Ga9Pt2Y3 (Immm), +1% biaxial strain in the (100) plane / DFT-PBE / calculated VBM–CBM gap 0.00 eV
Sn2SSe3, sheet / PBE0@PBE / calculated VBM–CBM gap 2.09 eV
W3MoSe8 (Pmm2), +1.5% biaxial strain in the (010) plane, other dimensions held / PBE+D3(BJ) / calculated VBM–CBM gap 0.80 eV
YNbSi4 (I4/mmm) / revTPSS / calculated VBM–CBM gap 0.00 eV
Br3Sb3Si4 (P21/m), on the lattice of Ge4Sb3Br3 / rev-vdW-DF2 / calculated VBM–CBM gap 0.00 eV
ordered InAs0.5Sb0.5 (P-4m2) / r2SCAN+rVV10 / calculated VBM–CBM gap 0.00 eV; vs measured: InAs0.5Sb0.5 (alloy, zinc blende, F-43m): band gap = 0.11 eV (film, 5 K, magneto-infrared transmission)
Hf2Si3C5 (R3m), +1% biaxial strain in the (0001) plane / DFT-PBE / calculated VBM–CBM gap 0.89 eV
AlCu2O4Sc (C2/m) / revPBE / calculated VBM–CBM gap 2.02 eV
ScInN2 (R3m) / HSEsol / calculated VBM–CBM gap 2.09 eV
CdHgSe2 (R3m) / DFT-PBEsol / calculated VBM–CBM gap 0.00 eV
CLi (Immm), -2.25% biaxial strain in the (100) plane, other dimensions held / DFT-PBEsol / calculated VBM–CBM gap 3.16 eV
cubic antiperovskite Ca3GeO (Pm-3m) / DFT-HSE06 / calculated VBM–CBM gap 0.61 eV; vs measured: Ca3GeO (Imma): band gap = 0.8 eV (powder, diffuse reflectance)
Ge2In2O5 (P-3m1), on the lattice of Lu2Ge2O5 / rVV10 / calculated VBM–CBM gap 0.29 eV
AgLaNb2O7 (I-4m2) / B3LYP / calculated VBM–CBM gap 2.73 eV
Ge2MgSb4Sn (Cm), +3% uniaxial strain along [010], other dimensions held / DFT-PBE / calculated VBM–CBM gap 0.00 eV
Al2B2N3Sb (P3m1), at 20 GPa / DFT-r2SCAN / calculated VBM–CBM gap 0.00 eV